Computed values

NbTaO5 (Pmc21), Mo on the Ta site (Mo(Ta)), 1 of 4 replaced by HSEsol => calculated largest spacing between adjacent energy levels near the Fermi level 2.294 eV, calculated HOMO-LUMO energy gap ΔEHL 1.069 eV, total spin moment per cell 0.999 Bohr magnetons, maximum atom-resolved spin moment 0.730 Bohr magnetons
YLuTa2O8 (C2), neutral Ta interstitial, 24-atom cell by DFT (r2SCAN) => calculated largest spacing between adjacent energy levels near the Fermi level 2.689 eV, calculated HOMO-LUMO energy gap ΔEHL 0.581 eV
SnSi7C8 (Cm), neutral missing Si atom (v(Si)) (site 5 of 7), 32 atoms/cell by DFT (LDA) => calculated largest spacing between adjacent energy levels near the Fermi level 1.011 eV, calculated HOMO-LUMO energy gap ΔEHL 0.217 eV
BeBr2 (Ibam) by hybrid DFT (HSE06) => calculated largest spacing between adjacent energy levels near the Fermi level 6.587 eV, calculated HOMO-LUMO energy gap ΔEHL 6.587 eV
In4GaAlAs6 (P3m1), Sn substituting for In (site 3 of 4), 1 in 12 by rSCAN => calculated largest spacing between adjacent energy levels near the Fermi level 0.382 eV, calculated HOMO-LUMO energy gap ΔEHL 0.000 eV
SnSi4C5 (P3m1), B substituting for C (site 1 of 5), 5% B by DFT-PBEsol => calculated largest spacing between adjacent energy levels near the Fermi level 0.956 eV, calculated HOMO-LUMO energy gap ΔEHL 0.000 eV
PbFCl-type barium hydride chloride, neutral missing Cl atom (v(Cl)), 24 atoms/cell by HSE06@PBE => calculated largest spacing between adjacent energy levels near the Fermi level 3.251 eV, calculated HOMO-LUMO energy gap ΔEHL 1.068 eV, total spin moment per cell 1 Bohr magnetons, maximum atom-resolved spin moment 0.015 Bohr magnetons
MoWS4, Ga on the W site (Ga(W)) in a sheet, 16.7% Ga doping by DFT-PBE => calculated largest spacing between adjacent energy levels near the Fermi level 0.995 eV, calculated HOMO-LUMO energy gap ΔEHL 0.000 eV
MnCdSe2 (Cm), neutral Mn-on-Cd antisite defect (Mn(Cd)), 32 atoms/cell by hybrid DFT (HSE06) => calculated largest spacing between adjacent energy levels near the Fermi level 2.027 eV, calculated HOMO-LUMO energy gap ΔEHL 2.027 eV, total spin moment per cell 5 Bohr magnetons, maximum atom-resolved spin moment 4.415 Bohr magnetons
La2Si3O9 (P63/m), Al on the Si site (Al(Si)), 1 of 6 replaced by hybrid DFT (HSE06) => calculated largest spacing between adjacent energy levels near the Fermi level 5.608 eV, calculated HOMO-LUMO energy gap ΔEHL 0.317 eV, total spin moment per cell 1 Bohr magnetons, maximum atom-resolved spin moment 0.283 Bohr magnetons
alpha-LiGaO2 (R-3m) by HSE06@PBE => calculated largest spacing between adjacent energy levels near the Fermi level 5.791 eV, calculated HOMO-LUMO energy gap ΔEHL 5.791 eV; vs experiment: LiGaO2 (orthorhombic, Pna21): band gap 5.6 eV
Cd2SSe (P3m1) by DFT-PBEsol => calculated largest spacing between adjacent energy levels near the Fermi level 0.524 eV, calculated HOMO-LUMO energy gap ΔEHL 0.524 eV
NaCl-type rubidium bromide by DFT-PBE => calculated largest spacing between adjacent energy levels near the Fermi level 4.185 eV, calculated HOMO-LUMO energy gap ΔEHL 4.185 eV; vs experiment: band gap 7.4 eV (rocksalt)
AlGa2N3 (P3m1) by HSE06@PBE => calculated largest spacing between adjacent energy levels near the Fermi level 3.770 eV, calculated HOMO-LUMO energy gap ΔEHL 3.770 eV; vs experiment: AlGa2N3 (alloy, P63mc): band gap 4.09 eV (film, photoluminescence peak)
CuPt-ordered GaInP2 (R3m), Pb on the Ga site (Pb(Ga)), biaxially strained by +1.5% in the (0001) plane ({111} in cubic notation), 14.3% replaced by lead by DFT-PBE => calculated largest spacing between adjacent energy levels near the Fermi level 0.406 eV, calculated HOMO-LUMO energy gap ΔEHL 0.000 eV; vs experiment: undoped GaInP2 (CuPt-ordered, R3m): band gap 1.8 eV (298 K, spontaneously ordered sample, approximate value)
SiGe (Cm) by DFT (LDA) => calculated largest spacing between adjacent energy levels near the Fermi level 0.469 eV, calculated HOMO-LUMO energy gap ΔEHL 0.469 eV; vs experiment: Si0.5Ge0.5 (alloy, amorphous): optical gap 1.43 eV (film, hydrogenated a-Si,Ge:H, about 50 at.% Ge, magnetron sputtered, Tauc plot)
tetragonal potassium niobate, neutral missing K atom (v(K)), 30 atoms/cell by DFT (r2SCAN) => calculated largest spacing between adjacent energy levels near the Fermi level 1.942 eV, calculated HOMO-LUMO energy gap ΔEHL 0.000 eV
Al5GaIn2N8 (P3m1), neutral missing N atom (v(N)) (site 7 of 8), 48 atoms/cell by DFT-PBE => calculated largest spacing between adjacent energy levels near the Fermi level 1.061 eV, calculated HOMO-LUMO energy gap ΔEHL 0.000 eV
kyawthuite (bismuth antimonate) (C2/c), neutral missing O atom (v(O)) (3-fold site), 36 atoms/cell by HSE06@PBE => calculated largest spacing between adjacent energy levels near the Fermi level 2.917 eV, calculated HOMO-LUMO energy gap ΔEHL 2.917 eV
Mg3STe2 (P3m1), Bi substituting for Te (site 1 of 2), 1 in 8 by PBE0 (remark: doubtful) => calculated largest spacing between adjacent energy levels near the Fermi level 0.893 eV, total spin moment per cell 1 Bohr magnetons, maximum atom-resolved spin moment 0.495 Bohr magnetons
rock-salt sodium bromide by DFT-PBE => calculated largest spacing between adjacent energy levels near the Fermi level 4.072 eV, calculated HOMO-LUMO energy gap ΔEHL 4.072 eV; vs experiment: band gap 7.1 eV
Al4P3As (R3m), Sb substituting for As, 1 in 4 by PBE+D3(BJ) => calculated largest spacing between adjacent energy levels near the Fermi level 0.815 eV, calculated HOMO-LUMO energy gap ΔEHL 0.815 eV
wurtzite ZnO (P63mc), N substituting for O, 1 in 18 by hybrid DFT (HSE06) => calculated largest spacing between adjacent energy levels near the Fermi level 1.665 eV, calculated HOMO-LUMO energy gap ΔEHL 0.000 eV, total spin moment per cell 1 Bohr magnetons, maximum atom-resolved spin moment 0.449 Bohr magnetons; vs experiment: undoped ZnO (P63mc): band gap 3.2 eV (bulk)
SnSi3C4 (R3m) by GFN1-xTB (tight binding) => calculated largest spacing between adjacent energy levels near the Fermi level 1.626 eV, calculated HOMO-LUMO energy gap ΔEHL 1.626 eV
AlInSc2N4 (Cm) by DFT-PBE => calculated largest spacing between adjacent energy levels near the Fermi level 1.306 eV, calculated HOMO-LUMO energy gap ΔEHL 1.306 eV
LiSiNO (Pca21), Ag on the Li site (Ag(Li)), 1 of 8 replaced by PBE+U => calculated largest spacing between adjacent energy levels near the Fermi level 3.671 eV, calculated HOMO-LUMO energy gap ΔEHL 3.671 eV
Sn4S5Se3 (R3m) by hybrid DFT (HSE06) => calculated largest spacing between adjacent energy levels near the Fermi level 1.437 eV, calculated HOMO-LUMO energy gap ΔEHL 1.437 eV; vs experiment: SnS1.25Se0.75 (alloy, P-3m1): optical gap 1.71 eV (300 K, piezoreflectance)
Al2GaInO6 (Cm) by DFT (r2SCAN) => calculated largest spacing between adjacent energy levels near the Fermi level 2.811 eV, calculated HOMO-LUMO energy gap ΔEHL 2.811 eV
ZnMgO2 (P4/mmm), neutral Mg-on-Zn antisite defect (Mg(Zn)), -0.75% biaxial strain in the (001) plane, 32-atom supercell by DFT (r2SCAN) => calculated largest spacing between adjacent energy levels near the Fermi level 2.603 eV, calculated HOMO-LUMO energy gap ΔEHL 2.603 eV; vs experiment: Mg0.5Zn0.5O (alloy): band gap 4.5 eV (film, metastable solid solution)
2H-copper indium oxide (P63/mmc), neutral Cu-on-In antisite defect (Cu(In)), 32 atoms/cell by DFT (r2SCAN) => calculated largest spacing between adjacent energy levels near the Fermi level 0.221 eV, calculated HOMO-LUMO energy gap ΔEHL 0.094 eV
Li2TaNbO6 (R3) by DFT (LDA) => calculated largest spacing between adjacent energy levels near the Fermi level 3.545 eV, calculated HOMO-LUMO energy gap ΔEHL 3.545 eV
4H-silicon carbide by hybrid DFT (HSE06) => calculated largest spacing between adjacent energy levels near the Fermi level 3.188 eV, calculated HOMO-LUMO energy gap ΔEHL 3.188 eV; vs experiment: band gap 3.26 eV (4H, indirect)